Benchmark for Hg4SiS6 (Cc)

Density
- calculated, r2SCAN: 6.47 g/cm³
- calculated, HSE06: 6.41 g/cm³
- calculated, r2SCAN+rVV10: 6.65 g/cm³
- calculated, r2SCANh: 6.5 g/cm³
- calculated, PBEsol: 6.639 g/cm³
- lab: 6.67 g/cm³ (monoclinic)

Volume
- calculated, AM05: 23.53 Å³/atom
- calculated, r2SCANh: 23.74 Å³/atom
- calculated, r2SCAN+rVV10: 23.22 Å³/atom
- calculated, HSE06: 24.06 Å³/atom
- calculated, r2SCAN: 23.86 Å³/atom
- calculated, SevenNet-l3i5 (machine-learned potential): 24.99 Å³/atom
- lab: 22.96 Å³/atom (diffraction)